Computed values

Crystal & Symmetry & Case & Functional & Remark & Result & lab value \\
\hline
HfNi3Zn2 & P-3m1 & - & PET-OMat-S (machine-learned potential) & - & lowest optical phonon frequency at Γ (imaginary shown as negative) 46.60 1/cm & - \\
InAsS & P2$_{1}$/m, No. 11 & P atom occupying an As lattice site ($\mathrm{P_{As}}$), sublattice concentration 1/8 & vdW-DF & doubtful: it includes the strain energy of another functional's geometry & substitutional energy 0.2 eV & - \\
ordered Mg$_{0.25}$Cd$_{0.75}$Te & Pmm2, No. 25 & Ga atom occupying a Cd lattice site ($\mathrm{Ga_{Cd}}$) (site 1 of 2), sublattice concentration 1/12 & GGA-PBEsol & doubtful & M$_{tot}$ per cell 0.500 μ_B; maximum local spin moment 0.111 μ_B & - \\
AgAuTe & C2/m, No. 12 & (001) slab, slab thickness = 11.1 Å & r2SCAN meta-GGA & - & ionization energy 5.2 eV & - \\
ordered In$_{0.75}$Ga$_{0.25}$P & P-4m2, No. 115 & neutral vacancy on the In sublattice ($\mathrm{V_{In}}$) (site 1 of 2), 32-atom simulation cell, with respect to the elemental phases & r2SCAN meta-GGA & - & formation energy 4.7 eV & - \\
T-YTaO$_{4}$ & - & - & HSE06 hybrid DFT & - & heat of formation -3.4 eV atom⁻¹ & YTaO4 (M' monoclinic, P2/c): formation enthalpy = -2067 kJ/mol, or -3.571 eV/atom (powder, 298 K, oxide melt solution calorimetry with literature oxide enthalpies) \\
phi-AgIn$_{2}$ & - & - & PBEsol+SOC & - & D(E) averaged from about 0.4 eV below to about 0.4 eV above E$_{F}$ 0.387 states/eV per atom & - \\
pyrochlore-type In$_{2}$Si$_{2}$O$_{7}$ & - & Mo atom occupying a Si lattice site ($\mathrm{Mo_{Si}}$), sublattice concentration 1/8 & DD-r2SCANH & - & computed widest gap in the density of states around E$_{F}$ 2.874 eV; computed highest occupied to lowest unoccupied eigenvalue gap 2.874 eV; M$_{tot}$ per cell 2 μ_B; maximum local spin moment 1.698 μ_B & - \\